CuIn3Ru2Zr3 [#189] by a learned potential, on a structure that the potential relaxed and DFT didn't -> volume of the MLFF-optimized structure without DFT optimization 18.30 Å^3/atom, formation energy from a machine-learning potential on its own relaxed structure without DFT relaxation -0.440 eV atom⁻¹, ΔE_MLIP vs. competing phases (MLIP-relaxed, not DFT-relaxed) 33 meV/atom
Y2GaSbO7 [Imma] by r2SCAN -> net spin moment 0.0 μB/atom
AgCrF3O3V [#62] by r2SCAN+U -> formation energy per atom -2.3 eV atom⁻¹
O6Tm3Y [#6] by HSE06 (remark: 4f levels left out) -> computed E_gap 5.7 eV
GaN4PSi [#146] by fully quasi-harmonic phonons in HSE06 (with r2SCAN's k-mesh correction) -> average linear thermal expansion coefficient at 300 K (HSE06, full QHA) 1.5 10⁻⁶/K
Ca2N2Th [#166] by r2SCAN+rVV10 -> lowest principal plasma energy 1.69 eV, ratio of the second-largest to the largest principal plasma energy 1, solar absorptivity of a planar surface 61 %, luminous transmittance in daylight (10 nm film) 82 %, −ε1/ε2 at 1064 nm 0.87, reflectance at 1064 nm 63 %
Ta2OsIrSnSb [R3m] by r2SCAN+rVV10 -> modulus of rigidity 84.6 GPa, Young's modulus E 223 GPa
PtSSe [#216], temperature: 300 by r2SCAN -> κL along the highest-κ direction at 300 K (r2SCAN, BTE) 36.57 W m-1 K-1, κL (avg., isotopically pure, 300 K, r2SCAN-BTE) 37.82 W m-1 K-1, four-phonon scattering rate of heat-carrying phonons normalized to their total rate at 300 K (Boltzmann equation, r2SCAN functional) 6.0 %, phonon mean-free-path at a normalised accumulated thermal conductivity of 0.5 at 300 K (Peierls–Boltzmann equation, r²SCAN) 430.9 nm, lattice thermal conductivity along the a axis at 300 K from the Boltzmann transport equation with r2SCAN 36.57 W m-1 K-1, lattice thermal conductivity along the b axis at 300 K (BTE, r2SCAN) 36.57 W m-1 K-1
Zr(TeO3)2 [P21/c] by r2SCAN+rVV10 -> ρ_calc 4.88 g/cm³, energy relative to the most stable decomposition products 43 meV/atom, cohesive energy 5.10 eV atom⁻¹
MnSeO3 [Pnma] by r2SCAN+U -> modulus of rigidity 43 GPa, Young's modulus E 111 GPa
Pt4Sc3Ti [#229] by PBEsol -> bulk modulus B0 163 GPa
Cs2(NO3)Cl [Pnma] by r2SCAN+rVV10 -> pressure coefficient of the mean refractive index 29.78 10⁻³ per GPa, largest stress-optical coefficient 11.1 per TPa, maximum acousto-optic figure of merit M2 for longitudinal waves 32.02 10⁻¹⁵ s³/kg, highest value of the Brillouin figure n⁷p²/(ρv) 265.8 10⁻⁹ m² s/kg
Ba3GaN3 [#176], temperature: 900, bands: hse06, carriers: electrons, doping: 19 by strained cells' levels (r2SCAN, without spin-orbit coupling) -> deformation potential Ξ of the conduction band 1.2 eV
scandium monoselenide [#194], spin-orbit: if heavy by phonons alone in r2SCAN, at 300 K -> phonon-limited electrical resistivity at 300 K (r2SCAN, including any spin-orbit correction) 34.33 micro-ohm cm, conduction-electron mean free path at 300 K calculated with r2SCAN plus any correction for spin-orbit interaction 5.1 nm
D8m pentamolybdenum trisilicide by isotropic Eliashberg theory in r2SCAN -> superconducting Tc within the isotropic approximation to Eliashberg theory 1.3 K
nickel tungstate [#2] by HSE06, on the structure from r2SCAN+U -> electronic dielectric constant 4.30
As4BrRb3Zn4 [#123] by PBEsol -> ρ_calc 4.96 g/cm³, energy relative to the most stable decomposition products 16 meV/atom, density of states at the Fermi energy 0.20 per eV per atom
NaSbSnZn [#19] by r2SCAN -> modulus of rigidity 24 GPa, Young's modulus E 60 GPa
Bi8O28Ti5Zr3(101) surface [#1] by r2SCAN -> γ_surf 0.9 J m⁻²
Mo3Se8W [#194] by HSE06+D3 -> computed E_gap 1.1 eV
Ga3NbRu4 [#229] by r2SCAN -> bulk modulus B0 237 GPa
IrNb6Si(210) surface [#210] by r2SCAN -> γ_surf 2.5 J m⁻²
Ca3LiO(211) surface [#221] by r2SCAN -> γ_surf 0.6 J m⁻²
Rb2Mo2O7 [Cmce] by r2SCAN -> cell volume per atom 19 Å^3/atom; vs lab value: Rb2Mo2O7 (Ama2): volume 17.76 Å³/atom (293 K, diffraction)